First-principles data

Zr<sub>5</sub>TiN<sub>6</sub> (C2/m), ε = +4.5% along [001], all other strain components zero
functional: DFT (LDA)
N(E) within ~0.4 eV of E<sub>F</sub>: 0.361 states/eV per atom
energy difference ΔE with respect to the unstrained lattice: 32.20 meV atom⁻¹
uniaxial stress (tension positive): 19.51 GPa

cubic barium metastannate (Pm-3m)
functional: DFT-PBE
volume per atom: 14.5 A^3/atom
experimental value: volume = 13.87 Å³/atom (diffraction)